DFT results

## Na2Te (sodium telluride) (P63/mmc)
HSE06+D3 results
volume: 30 Å³ per atom
measured: Na2Te (Fm-3m): volume 32.60 Å³/atom (diffraction)

## Mo2O5(SO4) (P-1)
DD-r²SCANH with spin-orbit coupling results
calculated band gap: 3.4 eV

## Ni8OSe15 (P1)
r²SCAN results
largest atomic moment: 1.26 μB

## TiGe2O6 (Pbcn), F_i
r²SCAN, against HSE06's band edges results
defect's donor level, below the conduction-band bottom: 1.70 eV
defect's acceptor level, above the valence-band top: 2.52 eV
defect's deepest level, from the nearer band edge: 1.70 eV

## AgBS2 (I-42d)
HSE06 results
calculated least direct gap: 3.09 eV

## TiAl (titanium aluminide) (R-3m)
r²SCAN results
energy of formation: -0.4 eV per atom
measured: TiAl (P4/mmm): formation enthalpy -72.81 kJ/mol

## TmCu3I3Cl3 (C2/m)
r²SCAN results
density: 4.75 g/cm³
energy above competing phases: 19 meV/atom

## AgGeSiP3 (Cm)
r²SCAN results
volume: 20 Å³ per atom

## NiCuAl3 (P-3m1)
r²SCAN results
volume: 14 Å³ per atom

## Mg3Be12Al2N12 (P-31m)
r²SCAN results
shear modulus: 182 GPa
Young's modulus: 425 GPa

## ordered Mg0.75Zn0.25O (P63/mmc)
r²SCAN+U, scaled to measurement results
energy of Mn²⁺'s emission from r2SCAN+U: 1.69 eV

## La2O (P4/mmm)
r²SCAN+rVV10 results
share of the equilibrium shape on {001}: 5 %